Q: What does PET-OMat-S (machine-learned potential) give for MgO2 (magnesium peroxide) (Pnnm, #58)?
A: The V/N is 9.9 Å^3/atom.

Task: estimate the PET-OMat-S+D3(BJ) (machine-learned potential) result for GaS (gallium(II) sulfide) (R-3m, #166).
Answer: lattice thermal conductivity at room temperature, averaged over x, y and z 19.21 W m-1 K-1, phonon thermal conductivity κ_ph in the plane normal to c at room temperature 27.32 W m-1 K-1, c-axis lattice thermal conductivity at room temperature 2.973 W m-1 K-1 and mean κ_lat of the monoisotopic crystal at room temperature 20.07 W m-1 K-1
In experiments on GaS (P63/mmc), the thermal conductivity is 10 W/(m K) (single crystal, in the basal plane, 295 K, steady-state heat flow).